Simulation summary

formula; space group; case; functional; remark; result; expt.
Ba2F2ClI; P4mm; +1% axial strain along [110] at fixed cross-section; GGA-PBEsol; -; "average nearest-neighbor distance 2.870 Å; distance from iodine to the closest atom in its first coordination shell 3.536 Å; longest I–neighbour distance in the first coordination sphere 4.531 Å"; -
ordered Hf0.5Zr0.5O2; P-4m2; (001) biaxial strain, ε = -1.5%; GGA-PBE; -; ε_zz (z normal to the (001) plane) 0.702 %; -
WSiC2; Pmn21; +2.25% biaxial strain in the (010) plane, other dimensions held; LDA; -; calculated band gap 0.00 eV; -
Sr2ZrPbO6; Fm-3m; in the Ba2ZrPbO6 lattice; GGA-PBE; -; conduction-band effective mass 0.37 mₑ; -
tetragonal WO3; P4/ncc; -; GGA-PBE; -; volume per atom 14.2 Å3/atom; volume 13.74 Å³/atom (diffraction)
CaZrNP; R3m; -; PET-OMAD-S (machine-learned potential); without LO-TO splitting; highest-frequency Γ mode without LO–TO splitting 445 cm⁻¹; -
HfZrSe4; Cmmm; -; WC; doubtful: it includes the strain energy of another functional's geometry; E − E(P-4m2) -110.1 meV per atom; -
CaAl2PbO6; P4/mmm; -; GGA-PBE; doubtful: the average over energy may be far from the value at the Fermi level itself, and can even change the other way; density of states within about 0.2 eV of the Fermi energy 0.719 states/eV per atom; -
NdMn2Si2; I4/mmm; +1.5% strain applied along the [110] axis; GGA-PBEsol; -; avg. transverse strain ε_T -0.311 %; -
CuGaAl; Fmmm; -; GGA-PBEsol; -; ΔH_f -0.12 eV per atom; -
K3NaCr2O8; P-3m1; -1% biaxial strain in the (10-10) plane; GGA-PBEsol; -; "strain energy 0.899 meV per atom; average in-plane normal stress (+ tensile, − compressive) -0.691 GPa"; -
Ag3Cu9Sn4; Pm; -; SevenNet-l3i5 (machine-learned potential); -; volume per atom 15.7 Å3/atom; -